Q: What does DFT-PBE give for Nb₄CoSi (space group P4/mcc, #124)?
A: The V/N is 16.0 Å³/atom.

Task: estimate the DFT-PBEsol result for LuInGa₂O₆ (space group R3, #146) (remark: doubtful).
Answer: directionally averaged hole effective mass (harmonic mean) 2.598 m0

Q: What does DFT-r2SCAN give for an atomically thin sheet of Hf₂ZrS₂Se₄ (uniaxial ΔL/L_0 = +2.25% along the in-plane direction orthogonal to a shortest lattice vector) (remark: doubtful)?
A: The m_e* is 0.44 m0.

Task: estimate the WC result for Mn₆AuGaC₂ (space group P4/mmm, #123).
Answer: calculated energy gap 0.00 eV

Task: estimate the DFT-PBE result for CoNiSi4 (space group C2/m).
Answer: minimum first-shell coordination distance d_min of Si 2.304 Å and longest Si–neighbour distance in the first coordination sphere 2.732 Å

Q: What does GFN1-xTB (tight binding) give for AlB₅P₆ (space group Cm, #8)?
A: The V/N is 13.5 Å³/atom.

Task: estimate the PET-OMat-S (machine-learned potential) result for CrN (space group I4/mmm).
Answer: V/N 8.8 Å³/atom
Measurements on CrN (Fm-3m) find a volume of 8.92 Å³/atom (diffraction).

Q: What does LAK give for TaNbC2 (space group P-6m2)?
A: The V/N is 11.5 Å³/atom.

Task: estimate the revPBE result for YRe₂SiC (space group Cmcm, #63) (ε_[100] = -0.75%, uniaxial).
Answer: average DOS within approximately ±0.2 eV of the Fermi level 0.444 states/eV per atom

Q: What does DFT-PBEsol give for indium monobromide (space group Cmcm, #63)?
A: The Voigt–Reuss–Hill shear modulus is 9.64 GPa and the polycrystalline Young's modulus (Hill) is 25.27 GPa.

Task: estimate the DFT-r2SCAN result for Ga₂AsBi (space group P4̄m2, #115) (pressurized to 2 GPa).
Answer: average DOS within approximately ±0.2 eV of the Fermi level 0.366 states/eV per atom and mean Fermi velocity ⟨v_F⟩ 10.66 10⁵ m/s

Task: estimate the rev-vdW-DF2 result for Ge₄SSeTe₂ (space group Pm, #6).
Answer: formation energy -0.19 eV/atom

Task: estimate the DFT-PBE result for LaCrO3 (space group Pnma) (spins alternating (001) planes).
Answer: total magnetic moment per atom 0.00 μ_B/atom

Q: What does PET-OMat-S (machine-learned potential) give for MnCuB₈ (space group C2/m, #12)?
A: The Voigt–Reuss–Hill shear modulus is 125.4 GPa and the polycrystalline Young's modulus (Hill) is 315.4 GPa.

Task: estimate the PET-OMAD-S (machine-learned potential) result for magnesium germanium nitride (space group P3m1, #156).
Answer: bulk elastic modulus 136 GPa

Task: estimate the PW91 result for CsKWF₆ (space group F4̄3m, #216) (remark: doubtful: it includes the strain energy of another functional's geometry).
Answer: formation energy -2.53 eV/atom